Simulation summary

Calculations on magnesium on the silver site in AgGaTe$_2$ (P$\bar{4}$m2, #115) (substitution level 1/8) with r²SCAN yield a lattice parameter a of 4.383 angstrom, a lattice parameter c of 6.479 angstrom, an average distance from the dopant site to its 4 nearest neighbors of 2.789 angstrom and a relative change in mean atomic volume of 1.325 %. With r²SCAN, we obtain for CrIr(1 0 1) (P4/mmm, #123) (film 10.7 angstroms in thickness) (remark: doubtful) a surface energy σ of 1.85 J/m2. With HSE, we obtain for calcium on the strontium site in Sr$_2$Ir$_3$CuGa$_4$ (P$\bar{4}$m2, #115) (with 10% calcium) a DOS within ~0.4 eV of E$_F$ of 0.365 states/eV per atom. Calculations on Mg$_2$Cu$_3$P(10$\bar{1}$0) (P6$_3$/mmc, #194) (film 4.3 angstroms in thickness) with HSE (remark: doubtful: it includes the strain energy of another functional's geometry) yield a surface energy σ of 1.04 J/m2. With r2SCAN+SOC, we obtain for AgInBi(1 1 0) (F$\bar{4}$3m, #216) (film 9.6 angstroms in thickness) a surface energy σ of 0.41 J/m2. With HISS, we obtain for a free-standing 2D crystal of AsP (P3m1, #156) (number of layers: 1) a calculated VBM–CBM gap of 2.85 eV. Measurements on bulk AsP (alloy, Cmce) find a band gap of 0.23 eV (FTIR absorption). Calculations on Al$_2$BP$_2$As(11$\bar{2}$0) (P3m1, #156) (film 7.4 angstroms in thickness) with TM yield a valence band maximum below the vacuum level of 5.38 eV. Calculations on Pd$_4$AgSn(1 0 0) (C2/m, #12) (film 4.2 angstroms in thickness) with PET-OMAD-S (machine-learned potential) yield a surface energy σ of 1.66 J/m2.